MACE-MPA-0 (machine-learned potential) run on ScHfLuTi5 (space group Amm2) finished: heat of formation = 0.1 eV/atom
vdW-DF2 run on CaInSn4 (space group Immm) (remark: doubtful: it includes the strain energy of another functional's geometry) finished: heat of formation = -0.1 eV/atom
RPA@PBEsol run on MnIrCoSn (space group F-43m) (remark: doubtful: it includes the strain energy of another functional's geometry) finished: heat of formation = -0.3 eV/atom
WC run on Co2Al2Ge (space group P-3m1) (remark: doubtful: it includes the strain energy of another functional's geometry) finished: heat of formation = -0.5 eV/atom
PBEsol run on Zr3TiSb2As2 (space group P-6m2), P3m1 order with 15% unlike pairs (remark: doubtful: a label or description may not fit the structure that was computed) finished: heat of formation = -1.0 eV/atom
PBEsol run on Fe5Pt4Ni (space group Pmmm) finished: heat of formation = -0.2 eV/atom
rev-vdW-DF2 run on ordered HfS1.5Te0.5 (space group C2/m) finished: heat of formation = -1.5 eV/atom
HSE06 run on NiPd3InSb (space group P3m1) (remark: doubtful: it includes the strain energy of another functional's geometry) finished: heat of formation = -0.5 eV/atom
PBEsol run on Cr5NiTe8 (space group P2/m) finished: heat of formation = -0.1 eV/atom
LAK run on L10 PtFe (remark: not the ground state) finished: heat of formation = -0.3 eV/atom; vs measured: formation enthalpy = -45.9 kJ/mol (give or take 0.02)
AM05 run on Ge2SnS3 (space group Pmmn) finished: heat of formation = -0.3 eV/atom
HSE06 run on Ta4RhAl (space group I422) finished: heat of formation = -0.3 eV/atom
MACE-MPA-0 (machine-learned potential) run on Hf2FeSi (space group Amm2) finished: heat of formation = -0.6 eV/atom
optB88-vdW run on Na2YSbO4 (space group P2/m) (remark: doubtful: it includes the strain energy of another functional's geometry) finished: heat of formation = -2.3 eV/atom
MS0 run on FeNiAl2 (space group P4/mmm) finished: heat of formation = -0.6 eV/atom; vs measured: AlFe0.5Ni0.5 (alloy, Pm-3m): formation enthalpy = -0.4612 eV/atom (high-temperature direct synthesis calorimetry)
rev-vdW-DF2 run on Sb2AgTe4 (space group P3m1) finished: heat of formation = 0.1 eV/atom
PET-MAD-S 1.6 (machine-learned potential) run on CsLiHgTe2 (space group I-4m2) finished: heat of formation = -0.9 eV/atom
rev-vdW-DF2 run on ordered Sn0.625Ge0.375O (space group P4mm), P4mm order with 50% unlike pairs finished: heat of formation = -1.4 eV/atom
LDA run on strontium indium sulfide (space group I422) (remark: doubtful: it includes the strain energy of another functional's geometry) finished: heat of formation = -1.1 eV/atom
r²SCAN+rVV10 run on ScGe2SbTe5 (space group P3m1) finished: heat of formation = -0.4 eV/atom
PBEsol run on Zr4Ag (space group C2/m) finished: heat of formation = 0.0 eV/atom
BEEF-vdW run on Pb5Mg2Se2Te5 (space group R3m) (remark: doubtful: it includes the strain energy of another functional's geometry) finished: heat of formation = -0.6 eV/atom
mBEEF run on Sc6Zn6SnSi2 (space group C2/m) (remark: doubtful: it includes the strain energy of another functional's geometry) finished: heat of formation = -0.4 eV/atom
r²SCAN run on RuAuF6 (space group P-31c) finished: heat of formation = -1.6 eV/atom
WC run on ZnIn2GeO6 (space group R3) (remark: doubtful: it includes the strain energy of another functional's geometry) finished: heat of formation = -1.6 eV/atom
TM run on Ru4GaGe3 (space group R3) (remark: doubtful: it includes the strain energy of another functional's geometry) finished: heat of formation = -0.4 eV/atom
HSE06 run on Nb2Ru7Co3 (space group Pm) (remark: doubtful: it includes the strain energy of another functional's geometry) finished: heat of formation = 0.0 eV/atom
PBEsol run on HfPd5 (space group Cmmm) finished: heat of formation = -0.6 eV/atom
vdW-DF-C09 run on Pb4SnS5 (space group R-3m) finished: heat of formation = -0.7 eV/atom
HSE06+D3(BJ) run on VSn2S6 (space group R-3) (remark: doubtful: a missing or small moment may come from starting with too little spin, or none) finished: heat of formation = -0.6 eV/atom
r²SCAN run on LaYAl2O6 (space group P4/mmm) finished: heat of formation = -3.6 eV/atom
mBEEF run on PbHg2STe2 (space group Imm2) (remark: doubtful: it includes the strain energy of another functional's geometry) finished: heat of formation = -0.2 eV/atom